First-principles data

compound & symmetry & system & experimental value & functional & result \\
\hline
elpasolite Cs$_{2}$KEuF$_{6}$ & - & - & - & DFT (PBE) & mean atomic volume 22.8 Å3/atom \\
antiperovskite Fe$_{3}$RhN & - & - & - & r2SCAN+rVV10 & mean atomic volume 11.2 Å3/atom \\
Au1 In2 & Fm$\bar{3}$m & - & volume 22.91 Å³/atom (diffraction) & DFT (r2SCAN) & mean atomic volume 23.6 Å3/atom \\
Cl6 K2 Nb1 V1 & C2/m & - & - & r2SCAN+U+rVV10 & maximum local magnetic moment 2.37 μ_B; saturation magnetisation μ_0M_s 0.00 T \\
O6 Os1 Rb2 Ta1 & Imma & - & - & a study of an altermagnet's splitting in HSE06 (with r2SCAN+rVV10's k-mesh correction) & average altermagnetic spin splitting (HSE06) 0.036 eV \\
monoclinic aluminum niobate & - & - & - & DFT (r2SCAN) & mean atomic volume 11.8 Å3/atom \\
Ca2 Cr1 O6 Sb1 & P$\bar{3}$1c & double counting: following, kelvin: 600 & - & PBEsol+DMFT at 600 K, paramagnetic & computed energy gap of the paramagnetic state from dynamical mean-field theory 2.5 eV; DMFT long-time local moment along one axis in the paramagnetic state, maximum over sites 3.0 μ_B; largest single-axis instantaneous local moment from dynamical mean-field theory 3.08 μ_B \\
orthorhombic lithium iron(II) chloride & Imma & - & - & DFT (r2SCAN) & computed E$_{g}$^dir 1.17 eV \\
ditungsten boride & I4/mcm & - & - & DFT (r2SCAN) & total magnetic moment per atom 0.00 μ_B/atom \\
α-cristobalite beryllium fluoride & - & - & BeF2 (α (hexagonal, α-quartz type)): formation enthalpy -245.4 kcal/mol (298 K, calorimetry plus transition enthalpy) & DFT (r2SCAN) & formation energy per atom -3.50 eV per atom \\
Al1 Au2 Zn1 & P4/mmm & - & - & DFT (PBE) & volumetric mass density 10.71 g/cc; energy relative to competing phases 143 meV atom⁻¹; cohesive energy E$_{c}$ 2.83 eV per atom; Fermi-level density of states 0.30 per eV per atom \\
thorium oxyselenide & P4/nmm & - & density 9.49 g/cm³ (PbFCl type, X-ray density, X-ray diffraction) & DFT (PBE) & volumetric mass density 9.37 g/cc; energy relative to competing phases -99 meV atom⁻¹; cohesive energy E$_{c}$ 6.92 eV per atom \\
RaTe & Fm-3m & - & - & DFT (r2SCAN) & computed E$_{g}$^dir 2.48 eV \\
Co1 Si2 U1 & Cmcm & spin polarization neglected & - & DFT (r2SCAN) & mean atomic volume 15.4 Å3/atom \\
Co2 Fe2 O11 Sr5 & I4/mmm & - & - & DFT (r2SCAN) & total magnetic moment per atom 0.00 μ_B/atom \\
O7 Se2 Sr2 & P2$_{1}$/m & - & - & r2SCANh & formation energy per atom -1.90 eV per atom \\
Pb8 S1 Zr1 & P3m1 & - & - & DFT (r2SCAN) & formation energy per atom -0.31 eV per atom \\
Bi3 La1 O2 Se4 & R3m & - & - & r2SCAN with spin-orbit coupling & Rashba parameter at the conduction band minimum (r2SCAN) 0.84 eV Å; proportion of conduction band edge spin polarization along one axis, r2SCAN meta-GGA 50 %; r2SCAN overall share of conduction-band-edge spins along a single axis 50 %; valley splitting energy at the top of the valence band with the r2SCAN meta-GGA 0.000 meV \\
1T-palladium disulfide & - & - & - & r2SCAN+rVV10 & computed smallest direct bandgap minus fundamental bandgap of an isolated layer 0.27 eV; IP of the freestanding monolayer 6.56 eV; vacuum level difference across the freestanding monolayer 0.00 eV; computed E$_{g}$(monolayer) − E$_{g}$(bulk) 1.36 eV; net sheet magnetisation of a free-standing layer 0 μB per nm² \\
Ag1 Cl6 Cs2 Cu1 & Fm$\bar{3}$m & - & - & r2SCAN+rVV10 & formation energy per atom -1.44 eV per atom \\
Li3RhSi & R-3m & - & - & r2SCAN+rVV10 & volumetric mass density 3.78 g/cc; energy relative to competing phases 35 meV atom⁻¹; cohesive energy E$_{c}$ 3.53 eV per atom; Fermi-level density of states 0.36 per eV per atom \\
N6 Th1 W2 Y1 & Imm2 & - & - & DFT (r2SCAN) & formation energy per atom -1.24 eV per atom \\
Sr4CaO5 & C2/m & - & - & hybrid DFT (HSE06) & mean atomic volume 16.5 Å3/atom \\
Ba2 Ca1 Mo1 O6 & Fm$\bar{3}$m & - & - & r2SCAN+rVV10 & formation energy per atom -3.02 eV per atom \\